Calculated properties

TiV₂O₄ (Imma, No. 74) was studied in r2SCAN+U, where its atomic volume equals 11.1 Å³/atom.

Within DFT-r2SCAN, Na₂SiTeO₆ (R3, No. 146) is found to have an atomic volume of 11.4 Å³/atom.

Sr₂O(CN₂) (Pnma, No. 62) was studied in DFT-r2SCAN, where its atomic volume equals 17.0 Å³/atom.

Fe₅Ge₂ (R3̄m, No. 166) was studied in r2SCAN+rVV10, where its atomic volume equals 12.1 Å³/atom.

half-Heusler MnCoSb (F4̄3m, No. 216) (nonmagnetic calculation) was studied in DFT-r2SCAN, where its atomic volume equals 15.2 Å³/atom.

Within DFT-r2SCAN, Sr₂SeCl₂ (P3̄m1, No. 164) is found to have an atomic volume of 29.6 Å³/atom.

Th₃AsN₃ (R3m, No. 160) was studied in DFT-r2SCAN, where its atomic volume equals 19.6 Å³/atom.

Within DFT-r2SCAN, FeCo₂B (Pnma, No. 62) is found to have an atomic volume of 9.5 Å³/atom.

kesterite-type Ag₂ZnGeS₄ was studied in DFT-r2SCAN, where its atomic volume equals 21.5 Å³/atom.

Ti₂SnO₆ (Pbcn, No. 60) was studied in r2SCAN+U+rVV10, where its atomic volume equals 10.7 Å³/atom.

Within DFT-r2SCAN, HfIrSn (P6̄2m, No. 189) is found to have an atomic volume of 18.9 Å³/atom.

Ti₄Ir₃ (P1̄, No. 2) was studied in DFT-r2SCAN, where its atomic volume equals 14.9 Å³/atom.

SrMn₄O₈ (C2/m, No. 12) was studied in DFT-r2SCAN, where its atomic volume equals 13.7 Å³/atom.

Within DFT-r2SCAN, LiBH₃ (C2/m, No. 12) is found to have an atomic volume of 7.2 Å³/atom.

SmHO (P4/nmm, No. 129) was studied in DFT-r2SCAN, where its atomic volume equals 13.7 Å³/atom.

Within r2SCAN+rVV10, AgMg2GaTe4 (I-42m) is found to have an atomic volume of 31.8 Å³/atom.

Within DFT-r2SCAN, Y₆MoO₁₂ (R3̄, No. 148) is found to have an atomic volume of 13.5 Å³/atom.

kagome Fe₃Sn₂ was studied in r2SCAN+rVV10, where its atomic volume equals 16.1 Å³/atom.

Tm2Mn12InSn11 (P-6m2) was studied in DFT-r2SCAN, where its atomic volume equals 19.5 Å³/atom.

Li₂MgBr₄ (Cmmm, No. 65) was studied in r2SCAN+rVV10, where its atomic volume equals 23.0 Å³/atom.

V₂O₅ (vanadia) (Pmmn, No. 59) was studied in DFT-HSE06, where its atomic volume equals 13.8 Å³/atom. Experiment gives it a volume of 12.65 Å³/atom (diffraction).

Within DFT-r2SCAN, CrFeP (Pnma, No. 62) is found to have an atomic volume of 11.4 Å³/atom. Experiment gives it a volume of 11.55 Å³/atom (diffraction).

YCo₃B₂ (P6/mmm, No. 191) was studied in DFT-r2SCAN, where its atomic volume equals 10.7 Å³/atom. Measurements on it find a volume of 11.18 Å³/atom (diffraction).

Ge₂Te₃ (C2, No. 5) was studied in DFT-r2SCAN, where its atomic volume equals 36.0 Å³/atom.

MnPd₅ (P6̄2m, No. 189) was studied in DFT-r2SCAN, where its atomic volume equals 15.0 Å³/atom.

Within DFT-r2SCAN, NiBe₄Zn (F4̄3m, No. 216) is found to have an atomic volume of 8.8 Å³/atom.

Li₂Pt₂H₅ (Imma, No. 74) was studied in r2SCANh, where its atomic volume equals 8.7 Å³/atom.

Within DFT-r2SCAN, Cs2Ni3S4 (Fmmm) is found to have an atomic volume of 24.6 Å³/atom.

Within r2SCAN+D4, Sb2SiTe4 (R-3m) is found to have an atomic volume of 30.5 Å³/atom.

NaHgAsO4 (Cmcm) was studied in DFT-r2SCAN, where its atomic volume equals 13.8 Å³/atom.

Within DFT-HSE06, pyrochlore Lu₂V₂O₇ (Fd3̄m, No. 227) is found to have an atomic volume of 11.0 Å³/atom.

K4Al3Si3O12Cl (P-43n) was studied in DFT-r2SCAN, where its atomic volume equals 17.4 Å³/atom.